First-principles data

Within PBEsol+D3, C3BrN (P21/m) is found to have a calculated smallest direct gap of 2.833 eV. fluorite-type SnO₂ (Fm3̄m, No. 225) was studied in r2SCAN (remark: doubtful: two programs disagree under PBEsol), where its calculated smallest direct gap equals 2.217 eV. In experiments on SnO2 (P42/mnm), the band gap is 3.6 eV (bulk). Ca5B3O9F (Cm) (+6.75% shear strain between [100] and [010]) was studied in HSE06, where its calculated smallest direct gap equals 6.101 eV and its median energy of optical transitions equals 12.40 eV. Within HSE06, monoclinic Cd₅HgO₆ (cadmium mercury oxide) (C2/m, No. 12) (-0.8% biaxial strain in the (001) plane) (remark: doubtful) is found to have a calculated smallest direct gap of 0.322 eV. Within HSE06+D3, orthorhombic GeH₂ClI (Pna2₁, No. 33) (at 2 GPa) is found to have a calculated smallest direct gap of 4.459 eV. ilmenite CdSnO₃ (R3̄, No. 148) (-1.2% uniaxial strain along [1-100]) was studied in evGW@r²SCAN, where its calculated smallest direct gap equals 3.143 eV. Measurements on unstrained CdSnO3 (ilmenite, R-3) find a band gap of 3.07 eV. tetragonal NaLaZr₂O₆ (sodium lanthanum zirconium oxide) (P4/mmm, No. 123) was studied in revTPSS, where its calculated smallest direct gap equals 3.444 eV. rhombohedral ZrTiSnS₆ (zirconium titanium tin sulfide) (R3, No. 146) (+2% biaxial strain in the (0001) plane, other dimensions held) was studied in HSE12s, where its calculated smallest direct gap equals 1.764 eV. Within HSE06, tetragonal ZnPb₄SSe₄ (I4/m, No. 87) is found to have a calculated smallest direct gap of 1.459 eV. Within HSE06+D3(BJ), rhombohedral Cu₂TeBr₆ (R3̄, No. 148) is found to have a calculated smallest direct gap of 2.594 eV and a directionally averaged hole effective mass (harmonic mean) of 1.202 m₀. Within EV93, monoclinic InHOSe (P2₁/m, No. 11) is found to have a calculated smallest direct gap of 1.423 eV. rhombohedral CdZn₃O₄ (cadmium zinc oxide) (R3̄m, No. 166) was studied in HSE06, where its calculated smallest direct gap equals 1.945 eV. Experimentally, CdZn3O4 (alloy, P63mc) has a band gap of 2.46 eV (film, near-band-edge luminescence). Within LDA, monoclinic BaAgBiS₃ (barium silver bismuth sulfide) (P2₁/m, No. 11) is found to have a calculated smallest direct gap of 0.987 eV. C6H6O4 (P21) was studied in PBEsol+D3, where its calculated smallest direct gap equals 3.356 eV. Kr (Im-3m) was studied in r²SCAN+rVV10, where its calculated smallest direct gap equals 7.970 eV. Experiment gives Kr (solid, Fm-3m) a band gap of 11.7 eV (from Wannier series limit, n=2 and 3 lines, optical exciton series). rock-salt PbS (+0.5% biaxial strain in the (110) plane) was studied in PBEsol, where its calculated smallest direct gap equals 0.212 eV. In the lab, unstrained PbS (rocksalt, Fm-3m) shows a smallest direct gap of 0.41 eV (300 K, direct).